TM run on Zr2WMo3 (R-3m) finished: mean density of states in a window of roughly ±0.4 eV centred on E_F = 0.576 states/eV per atom
optB88-vdW run on Zn14AgHf (Amm2), Va_Zn (q = 0) (next to 12 Zn), 32-atom cell finished: mean density of states in a window of roughly ±0.4 eV centred on E_F = 0.324 states/eV per atom
DFT (PBEsol) run on Sn4Ir4In2Ca (I-42m) finished: E_f = -0.42 eV/atom
DFT-LDA run on InZnNiTi (F-43m) finished: calculated energy gap = 0.00 eV
DFT (PBEsol) run on MnScF5 (C2/c), F_i (q = 0), 28-atom cell finished: total spin magnetic moment of the cell = 19 μB, maximum local spin moment = 4.070 μB
r²SCAN+D3(BJ) run on Sn3S4Se2 (P3m1), Cl substituting for Se (site 1 of 2), 1 in 14 (remark: doubtful) finished: substitutional energy = -0.77 eV
DFT (PBEsol) run on TaNb3Co6Cu2 (Cm), neutral Ta-on-Nb antisite (next to 10 Co, 2 Cu, 3 Nb and 1 Ta), 36-atom cell, from the pure elements finished: energy of formation = -0.19 eV
SevenNet-0 (machine-learned potential) run on Na7Ag5Sb4O16 (P2) finished: E_f = -1.29 eV/atom
HSE06 hybrid DFT run on GaY8Ge3Te4 (R-3m), Ge_Te (q = 0) (site 1 of 2), 32-atom cell, from the pure elements (remark: doubtful: it includes the strain energy of another functional's geometry) finished: energy of formation = 2.30 eV
DFT (PBEsol) run on (10-10) ordered Sc2AgIn0.5Al0.5 surface (R-3m), 4.2 Å film finished: surface energy per unit area = 1.45 J/m2
r2SCAN meta-GGA run on Zr2Hf4S3 (P-1) finished: volume per atom = 19.6 Å³/atom
r2SCAN meta-GGA run on Zr4Co7Ge6 (Im-3m), Mn substituting for Zr, 25% Mn finished: degree of spin polarisation around E_F = 2.49 %, maximum local spin moment = 4.015 μB
PBEsol+DMFT run on inverse Heusler CoFe2Ge finished: maximum long-time d-shell magnetic moment in the paramagnetic phase = 2.492 μB, largest equal-time local magnetic moment of any d shell = 2.709 μB
r2SCAN meta-GGA run on (101) epsilon-Ti2N surface, 5.1 Å film finished: surface energy per unit area = 2.63 J/m2
optB88-vdW run on WSTe (Imm2), two-dimensional structure, 2 layers finished: ionization potential (IP) = 4.82 eV
WC run on WCoBa2O6 (Fm-3m) finished: magnetic moment = 0.30 μB per atom; vs measured: saturation moment per atom 0.21 μB (in a saturating field, 1.6 K, pulsed-field magnetization)
r2SCAN meta-GGA run on (110) Ga3As2Sb surface (Cmc21), 4.0 Å film finished: electron affinity = 3.61 eV
EAM (force field) run on CoCu2 (Fm-3m) finished: lowest zone-centre optic mode frequency (negative when imaginary) = 181.4 cm⁻¹
r2SCAN meta-GGA run on Ti4SbN2S (P-6m2) finished: E_f = -1.47 eV/atom
r²SCAN+SOC run on SnPd5 (Cmmm) (remark: doubtful: it includes the strain energy of another functional's geometry) finished: E_f = -0.35 eV/atom
DFT (PBEsol) run on ordered Sn0.2Ge0.8Se0.5S0.1Te0.4 (Amm2) finished: volume per atom = 24.5 Å³/atom
r²SCAN+rVV10 run on V3Mn2Al2 (R-3m), neutral Mn-on-Al antisite, 28-atom cell, from the pure elements (remark: doubtful: the cells may be in different spin or electronic states, so their differences needn't come from the stated change) finished: energy of formation = 0.62 eV
DFT (PBEsol) run on CaNbIr2Al (I-4m2), Sn substituting for Al, 1 in 5 finished: mean density of states in a window of roughly ±0.4 eV centred on E_F = 0.737 states/eV per atom
DFT (PBEsol) run on Ir4Ti4LuGd (Cmmm) finished: ρ = 11.50 g/cm^3, average nearest-neighbour interatomic distance = 2.652 angstrom, a = 5.909 angstrom, unit cell dimension b = 10.68 angstrom, unit-cell edge length c = 5.918 angstrom, mean Gd–neighbor distance (16 nearest neighbors) = 3.307 angstrom